rev-vdW-DF2 gives trigonal ordered Sn₀.₇₅Si₀.₇₅Ge₀.₅C (P3m1) a density of states within about 0.4 eV of the Fermi level of 0.149 states/eV per atom. DFT (PBEsol) predicts that Pb2ZrSnO6 (Amm2) (+2% biaxial strain in the (001) plane) has a lattice constant a of 4.210 Å, a lattice constant b of 8.374 Å, a lattice constant c of 8.183 Å, a density of 8.294 g/cm³, a mean distance to the nearest neighbour of 2.147 Å and a shortest distance from Sn to its first shell of neighbours of 1.989 Å. DFT (PBEsol) predicts that orthorhombic TiGeSi (F222) has a volume of 15 Å³ per atom. Measurements on NbO2 (I41/a) find a volume of 11.68 Å³/atom (diffraction). DFT (PBEsol) predicts that rutile niobium(IV) oxide has a volume of 12 Å³ per atom. DFT (PBE) gives trigonal Mn₂CaAs₂ (P-3m1) ((0001) biaxial strain, ε = -1%) a strain normal to the (0001) plane of 0.585 %. rSCAN predicts that HgBa2CdO4 (P4/mmm) has a density of states within about 0.2 eV of the Fermi level of 0.154 states/eV per atom. DFT (PBE) gives CoAuCu2Sn4 (P3m1) an energy of formation of -0.1 eV per atom. DFT (PBEsol) gives rhombohedral LiHTa₂O₆ (R3) (P = 1.5 GPa) a lattice constant a of 4.839 Å, a lattice constant c of 14.05 Å, a density of 8.142 g/cm³, a mean distance to the nearest neighbour of 1.749 Å and a mean distance from the Ta site to its first shell of neighbours of 1.958 Å. DFT (PBE) gives rhombohedral CuNb (R-3m) a density of states within about 0.2 eV of the Fermi level of 0.894 states/eV per atom. SevenNet-0 (machine-learned potential) gives orthorhombic ordered ZrTa₀.₅Nb₀.₅N₂ (Pmm2) a volume of 12 Å³ per atom. DFT (PBE) predicts that tetragonal Au₆PdPt (P4/mmm) ((001) biaxial strain, ε = -1.2%) (remark: doubtful) has an energy relative to the unstrained cell of 1.477 meV/atom. DFT (PBEsol) gives Co3Ge2S2 (R-3m) a net moment of 0.1 μB per atom.